First-principles data

Crystal  Space group  Case  lab value  Method  Remark  Result
Fe8AuB8  Pmmn, orthorhombic  -  -  DFT-r2SCAN  -  modulus of rigidity (G) 134 GPa; elastic modulus (E) 338 GPa
Na6MgAl4SnO12  C2  -  -  DFT-r2SCAN  -  total magnetic moment per atom 0.00 μB per atom
gallium selenate  R-3, rhombohedral  -  Ga2(SeO4)3 (phase not stated): formation enthalpy = -472.8 kcal/mol (298 K)  r2SCAN+rVV10  -  heat of formation -1.08 eV/atom
Ca2MgSnTe4  R-3m, rhombohedral  -  -  the study of doping limits (r2SCAN+rVV10, against HSE06's band edges)  -  VBM-referenced Fermi energy at the hole-doping limit -0.55 eV; n-type Fermi-level pinning position below the conduction band edge 1.23 eV
Li14Cu12Te13  R3, rhombohedral  -  -  r2SCAN+rVV10  -  mean atomic volume 18.7 Å³/atom
TaVAuC  P-3m1, trigonal  (0001) surface plane  -  DFT-r2SCAN  -  WF 4.21 eV
Hg3Al2C  P63/mmc  (0001) surface  -  DFT-r2SCAN  perhaps lowered by a distortion  γ_surf 0.58 J/m2
KIn3Ga2O8  R-3m, rhombohedral  -  -  DFT-r2SCAN  with most of the surface rearranged  fractional area of the dominant set of symmetry-equivalent faces on the Wulff polyhedron 36 %; crystal elongation from the Wulff construction 1
LiGdAg8Hg14B8Se32  P-4, tetragonal  -  -  r2SCAN+rVV10  -  mean atomic volume 23.6 Å³/atom
Ru3Si  P4/mmm, tetragonal  (001) surface plane  -  DFT-r2SCAN  -  γ_surf 2.52 J/m2
Pd11Ag24Te  Cm  -  -  DFT-r2SCAN  -  heat of formation -0.07 eV/atom
Pd3Pt3Sn2  P63/mmc, hexagonal  -  -  DFT-r2SCAN  -  total magnetic moment per atom 0.00 μB per atom
Na5Au3Hf4O12  Cmcm, orthorhombic  -  -  DFT-HSE06  -  calculated Eg^dir 3.31 eV; calculated energy gap including spin-orbit interaction 3.12 eV
Ba3Ge2Se2  Amm2, orthorhombic  -  -  r2SCAN+rVV10  -  calculated VBM–CBM gap 1.18 eV
PdCr2O6  Cmmm, orthorhombic  -  -  r2SCAN+U  -  calculated density 5.72 g/cm3; energy relative to competing phases 31 meV per atom; density of states at the Fermi level 0.30 per eV per atom
SrLa2Cu2O7  I4mm, tetragonal  -  -  DFT-r2SCAN  the crystal is unstable  O2 release energy 1.66 eV per molecule
KSrRh3PtBi4  P4/nmm  -  -  r2SCAN+rVV10  -  mean atomic volume 24.9 Å³/atom
Sr9Ge2S8  P2, monoclinic  -  -  DFT-HSE06  -  calculated VBM–CBM gap 1.68 eV
Hg3(BF4)AsS  P3m1, trigonal  -  -  r2SCAN+rVV10  -  calculated density 6.99 g/cm3; energy relative to competing phases -72 meV per atom; E_coh 3.48 eV/atom
spinel magnesium orthogermanate  -  ion: Li, by: interstitial, directions: 1  -  r2SCAN (on a learned potential's structures, which DFT didn't relax again where its forces were small, with any size correction from that potential's own relaxations)  -  Em (Li_i, lowest-barrier path) 0.29 eV
Zr3GaN  Cmcm  -  -  DFT-r2SCAN  -  heat of formation -1.19 eV/atom
Nb3Pb  P4/nmm, tetragonal  -  Nb3Pb (Pm-3n): volume = 18.30 Å³/atom (diffraction)  DFT-r2SCAN  -  mean atomic volume 21.2 Å³/atom
Rh2O3(II)-type indium oxide  -  ion: Ag, by: interstitial, directions: 1  -  a search for hops corrected in HSE06 (with a learned potential, which alone relaxed some or all structures)  -  HSE06 diffusion barrier for interstitial silver along the most favourable path 0.25 eV
K5Pd7Sc5Te19  P3m1, trigonal  -  -  r2SCAN+rVV10  -  total magnetic moment per atom 0.00 μB per atom
Ru3OsSi4  Im-3m, cubic  -  -  DFT-r2SCAN  -  total magnetic moment per atom 0.00 μB per atom
CuMg20MnO24  P2/m, monoclinic  -  -  r2SCAN+U  -  calculated density 3.71 g/cm3; energy relative to competing phases 23 meV per atom
Cu6Zn7Al4Se16  I-43m, cubic  -  -  DFT-r2SCAN  -  modulus of rigidity (G) 28 GPa; elastic modulus (E) 75 GPa
Nb9As4S8  P-62m  (0001) surface  -  DFT-r2SCAN  on (0001), nearest to As and S  energy barrier for dissociating gaseous H2 on the surface (r²SCAN) 1.21 eV; r2SCAN TS energy for H2 dissociation relative to the gas-phase molecule and clean surface 1.21 eV; r2SCAN final-state (FS) energy of H2 split into neighbouring adsorbates 0.37 eV
PbBi4S7  P-3m1, trigonal  -  -  r2SCAN+rVV10  -  calculated Eg^dir 0.93 eV
La3GeTe2  C2/m  -  -  r2SCAN+rVV10  -  modulus of rigidity (G) 33 GPa; elastic modulus (E) 84 GPa
YBi4Te2  R-3m  -  -  r2SCAN+D4  -  modulus of rigidity (G) 9 GPa; elastic modulus (E) 24 GPa
Ba2SrMgTa2O9  P-3m1, trigonal  (0001) surface plane  -  DFT-r2SCAN  -  γ_surf 1.27 J/m2